Calculated properties

[r2SCAN+U] Cr2O3F (P1): ρ = 4.77 g/cc, energy above the convex hull of competing phases = 29 meV atom⁻¹, Fermi-level density of states = 0.15 per eV per atom
[r2SCAN+U] F5FeLi2 (C2/c, monoclinic): ρ = 3.27 g/cc, energy above the convex hull of competing phases = -2 meV atom⁻¹
[r2SCAN] InIrSr (Pnma, orthorhombic), without spin polarization: ρ = 9.18 g/cc, cohesion energy = 4.22 eV atom⁻¹, Fermi-level density of states = 0.42 per eV per atom
[PBE] B6Mg4O5V4 (R-3m, rhombohedral): calculated band gap = 0.0 eV
[rev-vdW-DF2] PbFCl-type strontium fluorobromide: magnetic moment = 0.0 μB/atom
[r2SCAN] sodium zinc fluoride (R3, rhombohedral): cell volume per atom = 12 Å³/atom [measured: NaZnF3 (Pnma): volume 11.72 Å³/atom (293 K, diffraction)]
[r2SCAN] Ni2Y3 (Cmmm, orthorhombic): rigidity modulus = 21 GPa, Young's modulus = 57 GPa
[PBE] ordered Cs2.5Li0.5Sb (R-3m, rhombohedral), without spin polarization: calculated band gap = 0.6 eV
[r2SCAN] GeSrZn (P-6m2, hexagonal): ρ = 5.07 g/cc, energy above the convex hull of competing phases = 29 meV atom⁻¹, cohesion energy = 2.98 eV atom⁻¹, Fermi-level density of states = 0.34 per eV per atom
[HSE06] K2Te3 (Imma): calculated band gap = 0.8 eV
[harmonic phonons (r2SCAN+U, with PBEsol+U's Born charges)] Mn2O5S (I41/amd, tetragonal): lowest optical phonon frequency at Γ from r2SCAN+U (negative if imaginary) = 68 cm⁻¹, r2SCAN+U maximum zone-center phonon frequency without the nonanalytic correction = 1120 cm⁻¹, r2SCAN+U frequency of the lowest cell-doubling zone-boundary phonon (imaginary modes listed as negative) = 54 cm⁻¹, imaginary soft-mode frequency from r2SCAN with a Hubbard U correction (most negative value, 0 if none) = 0 cm⁻¹, highest r2SCAN+U phonon frequency = 1200 cm⁻¹, average phonon frequency (r2SCAN+U) = 424 cm⁻¹
[r2SCAN] neodymium vanadate (I41/amd, tetragonal) (remark: 4f levels left out): calculated band gap = 3.4 eV [measured: optical gap 3.72 eV (zircon, single crystal, 298 K, direct, from Urbach-edge fit, optical absorption)]
[r2SCAN] nickel trifluoride (R-3, rhombohedral): ρ = 4.52 g/cc, energy above the convex hull of competing phases = -108 meV atom⁻¹, cohesion energy = 3.77 eV atom⁻¹
[r2SCAN] sodium yttrium carbonate (R-3c, rhombohedral): ρ = 3.20 g/cc, energy above the convex hull of competing phases = 25 meV atom⁻¹, cohesion energy = 6.01 eV atom⁻¹
[PBE] MnWO4 (P63mc): magnetic moment = 0.0 μB/atom
[r2SCAN+U] Na2FeF4 (Pbam): ρ = 3.43 g/cc, energy above the convex hull of competing phases = -11 meV atom⁻¹
[r2SCAN] BRh3Th (Pm-3m, cubic): rigidity modulus = 67 GPa, Young's modulus = 180 GPa
[r2SCAN+rVV10] beryllium metaphosphate (P43212, tetragonal): magnetic moment = 0.0 μB/atom
[r2SCAN] KCuTe (P63/mmc): calculated smallest direct band-gap energy Eg,dir = 1.07 eV
[r2SCAN] ScNi3BeGa (R3m): ΔEf = -0.5 eV atom⁻¹
[HSE06] Ag3NbO4 (P2/c, monoclinic): calculated smallest direct band-gap energy Eg,dir = 2.23 eV
[r2SCAN+U] BiCdClO2 (P21/m, monoclinic): cell volume per atom = 19 Å³/atom [measured: volume 18.65 Å³/atom (293 K, diffraction)]
[r2SCAN] AgPbCuMn2Te4 (Fmm2): ρ = 5.89 g/cc, cohesion energy = 3.10 eV atom⁻¹
[PBE] Br6Rb3Sc (P21/c, monoclinic): ΔEf = -1.8 eV atom⁻¹
[HSE06] CdSe4SnTl2 (Cmcm, orthorhombic): calculated smallest direct band-gap energy Eg,dir = 1.13 eV [measured: CdSe4SnTl2 (I-42m): band gap 1.39 eV (optical)]
[r2SCAN linear response] Cr3VS4 (P-1): magnon band width W_mag (linear-response method) = 174 meV, paramagnetic Curie temperature θp from linear-response theory = -220 K, magnon velocity vm calculated by the linear-response method = 31.8 km/s
[r2SCAN] LiNpO3 (Cmcm): ΔEf = -2.9 eV atom⁻¹
[r2SCAN] Br2InK (P4/mmm, tetragonal): ρ = 3.60 g/cc, energy above the convex hull of competing phases = 22 meV atom⁻¹, cohesion energy = 2.83 eV atom⁻¹
[HSE06] SbAsS3 (P21/c): calculated band gap = 2.5 eV [measured: SbAsS3 (amorphous): optical gap 1.93 eV (film, 298 K, indirect allowed Tauc fit, as-prepared, optical transmission)]
[r2SCAN] CeCo2Ni3 (Cmmm): magnetic moment = 0.5 μB/atom
[PBE] CoF5MgNa (Cm, monoclinic): ρ = 2.92 g/cc, energy above the convex hull of competing phases = 77 meV atom⁻¹, cohesion energy = 4.26 eV atom⁻¹
[r2SCAN+rVV10] CsNaS4W (I-4, tetragonal): ΔEf = -1.0 eV atom⁻¹